Calculated properties

## dolomite-type BaB2SnO6, substitutional Pb impurity at the Sn site (Pb_Sn), 1-in-4 replacement
TASK results
calculated widest gap near the Fermi level: 3.619 eV
calculated gap between filled and empty levels: 3.619 eV

## X2-Y2SiO5
DFT (PBEsol) results
calculated widest gap near the Fermi level: 4.830 eV
calculated gap between filled and empty levels: 4.830 eV
experimental value: optical gap 6.69 eV (8 K)

## CsBr2 (I4/mmm)
DFT (PBEsol) results
volume: 43.0 Å³ per atom

## ZnCrAlS4 (Imma), substitutional Ga impurity at the Al site (Ga_Al), 1-in-4 replacement
r2SCAN meta-GGA results
substitution energy: 1.52 eV

## YTi2Co3 (P4/mmm), (110)-oriented surface, thickness t = 4.2 Å
BEEF-vdW results
calculated band gap: 0.00 eV

## CaWO4 (I41/a), Sb substituting for W, 25% Sb
HSE06 hybrid DFT results
calculated widest gap near the Fermi level: 4.681 eV
calculated gap between filled and empty levels: 0.096 eV
net spin moment of the cell: 1 μB
largest spin moment on one atom: 0.296 μB

## IrAl3 (P63/mmc), Cd substituting for Ir, 25% Cd
r2SCAN meta-GGA results
lattice constant a: 4.231 Å
lattice constant c: 8.756 Å
change in volume per atom: 11.00 %

## Ca3Mg2In3 (Immm)
PET-OMAD-S (machine-learned potential) results
energy of formation: -0.36 eV per atom

## Sc4FeZn3 (P4/mmm), (110)-oriented surface, thickness t = 11.3 Å
DFT (PBEsol) results
surface energy: 1.56 J/m²

## ordered Mg0.5Zn0.5La (P4/mmm), (110)-oriented surface, thickness t = 8.0 Å
r2SCAN meta-GGA results
work function: 3.14 eV

## In5GaAs6 (P3m1), substitutional N impurity at the As site (N_As) (site 6 of 6), 1-in-18 replacement
r2SCAN meta-GGA results
calculated gap between filled and empty levels: 0.000 eV

## V3C (Pnma), (100)-oriented surface, thickness t = 8.2 Å
r2SCAN+rVV10 results
work function: 3.76 eV